Calculated properties

According to r²SCAN+rVV10, an anatase TiO$_{2}$ supercell of 16 formula units with 2 Ti replaced by Al and 1 O vacancy (lowest-energy arrangement identified, zero stress, space group P2/m, ideal anatase cell setting with a ≤ b) (remark: not checked against measurements; its symmetry isn't settled) has a lattice parameter a of 3.720 Å, a b-axis lattice constant of 3.811 Å, a cell length c of 9.612 Å, a formula unit volume V$_{fu}$ of 34.07 Å³ and a largest deviation of α, β or γ from 90° of 1.1 degrees.

At the r2SCAN level, yttrium-doped wurtzite Al$_{0.75}$Sc$_{0.25}$N (4.17% of cation sites) (cell and ions relaxed to zero stress, single Al$_{34}$Sc$_{12}$Y$_{2}$N$_{48}$ SQS cell) (remark: not checked against measurements) shows a lattice parameter a of 3.252 Å and a c-axis length of 5.038 Å.

According to PBEsol, calcium-doped wurtzite ZnO (8.33% of cation sites) ((0001)-oriented film at +1% biaxial strain, single Zn$_{44}$Ca$_{4}$O$_{48}$ special quasirandom structure) (remark: not checked against measurements) has a lattice parameter a of 3.305 Å and a c-axis length of 5.168 Å.

According to r²SCAN+rVV10, hexagonal wurtzite Al$_{0.67}$Sc$_{0.33}$N with a cation-site Si fraction of 8.33% and an anion-site C fraction of 8.33% (cell and ions relaxed to zero stress, single Al$_{28}$Sc$_{16}$Si$_{4}$C$_{4}$N$_{44}$ SQS cell) (remark: not checked against measurements) has a lattice parameter a of 3.268 Å and a c-axis length of 4.956 Å.

According to r²SCAN+rVV10, perovskite-type SrTiO$_{3}$ in which zirconium replaces 1 of the titanium atoms in 4 formula units (film with 0% biaxial strain in the (111) plane, P1 symmetry, pseudocubic axes a, b, c from shortest to longest) (remark: not checked against measurements; for one orientation of the dopants) has a lattice parameter a of 3.941 Å, a b-axis lattice constant of 3.941 Å, a cell length c of 3.981 Å, a formula unit volume V$_{fu}$ of 61.82 Å³, an average cation–anion–cation bond angle between linked octahedra of 167.1 degrees and a largest deviation of α, β or γ from 90° of 0.3 degrees.

According to r²SCAN+rVV10, Li-Nb co-doped h-BN-like GaN (12.5% Li, 12.5% Nb of cation sites), constrained to be planar (cell and ions relaxed to zero stress, single Ga$_{36}$Li$_{6}$Nb$_{6}$N$_{48}$ SQS cell) (remark: not checked against measurements) has a lattice parameter a of 3.347 Å and a c-axis length of 4.656 Å.

At the LDA level, O-deficient orthorhombic Pca2_1 HfO$_{2}$ with uncompensated vacancies on 3.12% of the O sites (Hf$_{32}$O$_{62}$ supercell, zero stress) (remark: not checked against measurements) shows a lattice parameter a of 5.182 Å, a b lattice parameter of 4.974 Å and a c-axis length of 4.977 Å.

At the HSE06 level, wurtzite-structure AlN containing 12.5 at.% magnesium and 12.5 at.% germanium relative to total cations (cell and ions relaxed to zero stress, single Al$_{36}$Mg$_{6}$Ge$_{6}$N$_{48}$ SQS cell) (remark: not checked against measurements) shows a lattice parameter a of 3.138 Å and a c-axis length of 5.022 Å.

In experiments on YPb3 (Pm-3m), a = 4.814 Å (diffraction). At the r2SCAN level, YPb$_{3}$ in Pm$\bar{3}$m, no. 221 shows a lattice parameter a of 4.861 Å.

According to r2SCAN, layered hexagonal AlN constrained to remain unbuckled with Y/(total cations) = 25% and the dopants filling entire cation rows along the c direction (Al$_{36}$Y$_{12}$N$_{48}$ supercell, zero stress) (remark: not checked against measurements) has a lattice parameter a of 3.440 Å and a c-axis length of 4.552 Å.

At the r²SCAN+rVV10 level, wurtzite-structure GaN containing 8.33 at.% lithium and 8.33 at.% tantalum relative to total cations (cell and ions relaxed to zero stress, single Ga$_{40}$Li$_{4}$Ta$_{4}$N$_{48}$ SQS cell) (remark: not checked against measurements) shows a lattice parameter a of 3.218 Å and a c-axis length of 5.167 Å.

At the r²SCAN+rVV10 level, Al$_{0.67}$Sc$_{0.33}$N, layered hexagonal, buckling suppressed by constraint, B dopant on 4.17% of cation sites (cell and ions relaxed to zero stress, single Al$_{30}$Sc$_{16}$B$_{2}$N$_{48}$ SQS cell) (remark: not checked against measurements) shows a lattice parameter a of 3.400 Å and a c-axis length of 4.342 Å.

According to LDA, Al$_{0.67}$Sc$_{0.33}$N, layered hexagonal, buckling suppressed by constraint, Ga dopant on 8.33% of cation sites (Al$_{28}$Sc$_{16}$Ga$_{4}$N$_{48}$ SQS supercell, one configuration, coherent with wurtzite (0001) at -1% biaxial strain) (remark: not checked against measurements) has a lattice parameter a of 3.215 Å and a c-axis length of 4.493 Å.

According to r2SCAN, Zn/Ti co-doped rocksalt GaN with 12.5% Zn and 12.5% Ti on the cation sites (cell and ions relaxed to zero stress, single Ga$_{36}$Zn$_{6}$Ti$_{6}$N$_{48}$ SQS cell) (remark: not checked against measurements) has a lattice parameter a of 4.242 Å.

At the HSE06 level, wurtzite-type Al$_{0.67}$Sc$_{0.33}$N substituted with beryllium on 18.8% of the cation sites and compensating nitrogen vacancies on 6.25% of the nitrogen sites (cell and ions relaxed to zero stress, single Al$_{23}$Sc$_{16}$Be$_{9}$N$_{45}$ SQS cell) (remark: not checked against measurements) shows a lattice parameter a of 3.303 Å and a c-axis length of 4.754 Å.

According to LDA, polar orthorhombic (Pca21) ZrO2 with Pb on 6.25% of the cation sites and compensating vacancies on 3.12% of the O sites (stress-free, one quasi-random Zr30Pb2O62 cell) (remark: not checked against measurements) has a lattice parameter a of 5.243 Å, a b lattice parameter of 5.006 Å and a c-axis length of 5.066 Å.

At the LDA level, wurtzite Zn0.67Mg0.33O with La on 12.5% of the cation sites and compensating vacancies on 6.25% of the cation sites (stress-free, one quasi-random Zn23Mg16La6O48 cell) (remark: not checked against measurements) shows a lattice parameter a of 3.290 Å and a c-axis length of 5.082 Å.

In the lab, Ni3N (P6322) shows a = 4.622, c = 4.306 Å. At the r2SCAN level, Ni3N in P6322 shows a lattice parameter a of 4.572 Å and a unit cell dimension c of 4.245 Å.

As measured, V2Al5Ge5 (Cmcm) has a = 5.407, b = 12.978, c = 11.362 Å (293 K, diffraction, on the paper's own axes). At the r2SCAN level, V$_{2}$Al$_{5}$Ge$_{5}$ in Cmcm, no. 63 (axes a < c < b) shows a lattice parameter a of 5.375 Å, a b lattice parameter of 12.847 Å and a unit cell dimension c of 11.379 Å.

At the PBEsol level, the perovskite compound CaTiO$_{3}$ (Pnma, cell relaxed at zero pressure, pseudocubic frame with a ≤ b ≤ c) (remark: its symmetry isn't settled) shows a lattice parameter a of 3.795 Å, a b-axis lattice constant of 3.808 Å, a cell length c of 3.808 Å and a formula unit volume V$_{fu}$ of 55.03 Å³.

When Ga (Cmce) is measured, a = 4.52 Å (A11, 293 K, on the paper's own axes). According to RPBE, alpha-elemental gallium (axes a < c < b) has a lattice parameter a of 4.644 Å, a b lattice parameter of 7.840 Å and a unit cell dimension c of 4.640 Å.

According to HSE06, polar orthorhombic HfO$_{2}$ whose cation sites are 3.12% La and 3.12% Gd, with 1.56% of the O sites vacant to compensate (cell and ions relaxed to zero stress, single Hf$_{30}$LaGdO$_{63}$ SQS cell) (remark: not checked against measurements) has a lattice parameter a of 5.268 Å, a b lattice parameter of 5.055 Å and a c-axis length of 5.099 Å.

At the PBEsol level, cubic zinc-blende Ga$_{0.75}$Sc$_{0.25}$N with 8.33% of the cations substituted by Al (cell and ions relaxed to zero stress, single Ga$_{32}$Sc$_{12}$Al$_{4}$N$_{48}$ SQS cell) shows a lattice parameter a of 4.575 Å.

According to r2SCAN, Pca2₁ ZrO$_{2}$ with 12.5% Ti on the cation sites ((111)-oriented film at 0% biaxial strain, single Zr$_{28}$Ti$_{4}$O$_{64}$ special quasirandom structure) (remark: not checked against measurements) has a lattice parameter a of 5.303 Å, a b lattice parameter of 5.018 Å and a c-axis length of 5.070 Å.

In the lab, V5Si3 (I4/mcm) shows a = 9.428, c = 4.755 Å (tetragonal). According to r2SCAN, pentavanadium trisilicide (V$_{5}$Si$_{3}$) in I4/mcm, no. 140 has a lattice parameter a of 9.351 Å and a unit cell dimension c of 4.695 Å.

According to LDA, perovskite-type SrTiO$_{3}$ in which hafnium replaces 1 of the titanium atoms in 4 formula units (film with 0% biaxial strain in the (111) plane, P1 symmetry, pseudocubic axes a, b, c from shortest to longest) (remark: not checked against measurements; for one orientation of the dopants) has a lattice parameter a of 3.887 Å, a b-axis lattice constant of 3.893 Å, a cell length c of 3.933 Å, a formula unit volume V$_{fu}$ of 59.51 Å³, an average cation–anion–cation bond angle between linked octahedra of 166.2 degrees and a largest deviation of α, β or γ from 90° of 0.4 degrees.

According to r²SCAN+rVV10, the perovskite compound SrHfO$_{3}$ (epitaxial (110) film, in-plane biaxial strain of -2%, orthorhombic Pnma, pseudocubic cell with a ≤ b) (remark: not checked against measurements) has a lattice parameter a of 4.069 Å, a b-axis lattice constant of 4.069 Å, a cell length c of 3.994 Å, a formula unit volume V$_{fu}$ of 66.09 Å³, an average cation–anion–cation bond angle between linked octahedra of 156.1 degrees and a largest deviation of α, β or γ from 90° of 2.1 degrees.

At the r²SCAN+rVV10 level, rs-AlN doped with 18.8 cat.% Zn and compensated by V_N on 6.25% of the N sites (cell and ions relaxed to zero stress, single Al$_{39}$Zn$_{9}$N$_{45}$ SQS cell) (remark: not checked against measurements) shows a lattice parameter a of 4.099 Å.

According to LDA, a (110) superlattice of perovskite SrTiO3 and LaAlO3 (1 and 1 cation planes in turn, stress-free, space group Pmma, pseudocubic axes a ≤ b) (remark: not checked against measurements; its symmetry isn't settled) has a lattice parameter a of 3.799 Å, a b-axis lattice constant of 3.799 Å, a cell length c of 3.812 Å, a formula unit volume V$_{fu}$ of 55.02 Å³ and an average cation–anion–cation bond angle between linked octahedra of 168.7 degrees.

According to PBEsol, B3-type AlN with cation-site occupancies of 4.17% Mg and 4.17% Si (cell and ions relaxed to zero stress, single Al$_{44}$Mg$_{2}$Si$_{2}$N$_{48}$ SQS cell) (remark: not checked against measurements) has a lattice parameter a of 4.380 Å.

According to r2SCAN, magnesium-doped wurtzite ZnO (66.7% of cation sites) ((0001)-oriented film at +1% biaxial strain, single Mg$_{32}$Zn$_{16}$O$_{48}$ special quasirandom structure) (remark: not checked against measurements) has a lattice parameter a of 3.296 Å and a c-axis length of 5.055 Å.

According to r²SCAN+rVV10, rutile TiO$_{2}$ with 4 Ti replaced by Ce in a supercell of 8 formula units (single SQS, zero stress, space group P1, ideal rutile axes with a ≤ b) (remark: not checked against measurements; the rutile cell is partly reconstructed) has a lattice parameter a of 4.814 Å, a b-axis lattice constant of 4.832 Å, a cell length c of 3.345 Å, a formula unit volume V$_{fu}$ of 38.67 Å³ and a largest deviation of α, β or γ from 90° of 6.0 degrees.